DFT results

orthorhombic W$_{5}$MoN$_{6}$ [Pmm2], neutral nitrogen vacancy (site 3 of 4), 24-atom supercell, referenced to the pure elements by revPBE (remark: doubtful: it includes the strain energy of another functional's geometry) => defect formation energy 0.13 eV
monoclinic YTaO$_{4}$ [P2$_{1}$/c], (001) slab, 11.3 Å thick film by DFT (PBE) => conduction band minimum below the vacuum level 2.28 eV
WC-type MoN, (11$\bar{2}$0) slab, 7.1 Å thick film by DFT (PBEsol) => surface energy σ 2.31 J m-2
B2 SiRu, neutral ruthenium vacancy, supercell of 32 atoms by DFT (PBEsol) => average DOS within approximately ±0.4 eV of the Fermi level 0.213 states/eV per atom
TiC [R-3m], neutral C vacancy, under +3% of biaxial strain in the (111) plane, 32-atom cell, C-rich by PET-MAD-S 1.6 (machine-learned potential) => defect formation energy 0.64 eV
TiO$_{2}$(B) [C2/m], (001) slab, 18.8 Å thick film by DFT (PBE) => ionization potential (IP) 6.91 eV [expt.: TiO2 (P42/mnm): ionisation energy 7.36 eV (single crystal, (001) face, photoelectron spectroscopy)]
BaSr3S4 [Pm-3m] by DFT (PBE) => static dielectric constant κ 13.9
3R-WS2 [R3m] by PBE0@PBE => theoretical energy band gap 2.00 eV [expt.: optical gap 2.07 eV (3R)]
ordered Cs$_{0.5}$Rb$_{0.5}$AuSe, (010)-oriented film, roughly 11 angstroms thick, using the ordered phase's crystallographic axes, outermost rubidium atoms replaced by silver by DFT (PBEsol) => conduction band minimum below the vacuum level 3.64 eV
TlGaSe2 [P-6m2], neutral Tl-on-Ga antisite, 32-atom cell by PBE+D3(BJ) => theoretical gap between the highest occupied and lowest unoccupied levels 0.000 eV
orthorhombic ordered Sc$_{0.75}$Al$_{0.25}$N [Pmmm], carbon atom occupying a nitrogen lattice site (site 2 of 3), biaxial ε$_{∥}$ = +0.75% in (100) ({110} in cubic indices), 1/16 substitution by DFT (PBEsol) => a-axis lattice constant 3.096 Å, unit cell dimension b 4.450 Å, unit cell dimension c 6.210 Å, mean dopant–neighbour distance over the 6 closest atoms 2.186 Å, ΔV$_{atom}$/V$_{atom}$ 0.420 %
LiAgTaNbTe6 [Cm] by PET-OMat-S (machine-learned potential) => bulk elastic modulus 42 GPa
CuPt-ordered Ga$_{0.5}$Al$_{0.5}$As, (11$\bar{2}$0) slab, 10.1 Å thick film by DFT (PBEsol) => ⟨d$_{NN}$⟩ 2.448 Å, slab thickness d between the centres of the outermost atoms 8.515 Å, closest atom–atom distance 2.424 Å
orthorhombic RbAsO$_{2}$ [Pbcm] by PBE+D3(BJ) => ΔE$_{f}$ -1.53 eV per atom
trigonal WCoAl [P3$_{1}$12], (0001) slab, 8.5 Å thick film by DFT-LDA => average DOS within approximately ±0.2 eV of the Fermi level 0.676 states/eV per atom
InTe-I, (100) slab, 8.6 Å thick film by HSEsol => theoretical direct gap E$_{g}$,dir 1.074 eV [expt.: bulk InTe (tetragonal TlSe-type, I4/mcm): band gap 0.4 eV (77 K, scanning tunnelling spectroscopy)]
Cu3Au-type HfIr$_{3}$, copper atom occupying an iridium lattice site, 1 in every 24 substituted by DFT (PBE) => a-axis lattice constant 3.961 Å, mean dopant–neighbour distance over the 12 closest atoms 2.798 Å, ΔV$_{atom}$/V$_{atom}$ -0.270 %
monoclinic ordered Sn$_{0.5}$GeSi$_{1.5}$N$_{4}$ [C2], indium atom occupying a silicon lattice site (site 2 of 2), 1 in every 6 substituted by PBE+D3 => net spin magnetisation per cell 1 μB, max. atomic spin moment m$_{s}$ 0.526 μB
monoclinic Ta$_{2}$CrWN$_{4}$ [Pm] by DFT (PBEsol) => calculated density 13.60 g/cm³, ⟨d$_{NN}$⟩ 2.132 Å, mean W–neighbor distance (6 nearest neighbors) 2.141 Å, mean Cr–neighbor distance (6 nearest neighbors) 2.149 Å
Hf3ZrO8 [Amm2], neutral O vacancy (site 2 of 6), 24-atom cell by HSEsol => theoretical largest energy gap near the Fermi level 3.312 eV, theoretical gap between the highest occupied and lowest unoccupied levels 2.046 eV
Hf2Zr2Si4SeS3 [I4mm] by PET-OMAD-S (machine-learned potential) => speed of sound (shear waves, polycrystal) 3.482 km/s, elastic Debye temperature θ$_{D}$ 449.3 K
Hf$_{2}$Au, (001)-oriented film, film thickness ~12 Å by DFT (PBE) => electron work function 4.13 eV
LiIn2 [P-3m1], Ga substituting for Li, 25% Ga by DFT (PBE) => a-axis lattice constant 3.341 Å, unit cell dimension c 7.343 Å, mean dopant–neighbour distance over the 12 closest atoms 3.193 Å, ΔV$_{atom}$/V$_{atom}$ 1.553 %
NaLiGa8 [C2/m], (010) surface, 6.3 Å film by DFT (PBEsol) => ⟨d$_{NN}$⟩ 2.636 Å, slab thickness d between the centres of the outermost atoms 4.438 Å, closest atom–atom distance 2.467 Å
trigonal ordered W$_{0.5}$Mo$_{0.5}$Al$_{5}$ [P312], mercury atom occupying an aluminum lattice site (site 4 of 5), 1 in every 30 substituted by revPBE => average DOS within approximately ±0.4 eV of the Fermi level 0.204 states/eV per atom
monoclinic ordered Ge$_{0.1}$Si$_{0.9}$ [Cm], neutral silicon vacancy (site 5 of 9), 30-atom cell, Si-rich growth conditions by DFT (PBE) (remark: doubtful: it includes the strain energy of another functional's geometry) => defect formation energy 3.49 eV
monoclinic LaYTa$_{2}$O$_{8}$ [C2], molybdenum atom occupying a tantalum lattice site (site 2 of 2), 1 in every 8 substituted by r2SCAN meta-GGA => net spin magnetisation per cell 1 μB, max. atomic spin moment m$_{s}$ 0.454 μB
orthorhombic TiSe [Pnma], (100) slab, 9.6 Å thick film by DFT (PBE) => average DOS within approximately ±0.2 eV of the Fermi level 0.778 states/eV per atom
tetragonal TaVC$_{2}$ [P4/mmm] by DFT (PBE) => volume 10.3 Å3/atom
diamond cubic Si [Fd$\bar{3}$m], neutral silicon self-interstitial, supercell of 54 atoms by DFT-LDA => max. atomic spin moment m$_{s}$ 0.000 μB
orthorhombic YScInN$_{3}$ [Imm2], (010) slab, 7.0 Å thick film by SevenNet-l3i5 (machine-learned potential) => surface energy σ 0.85 J m-2
PtNiGe2 [P21/m], (010) surface, 5.4 Å film by DFT (PBEsol) => surface energy σ 1.52 J m-2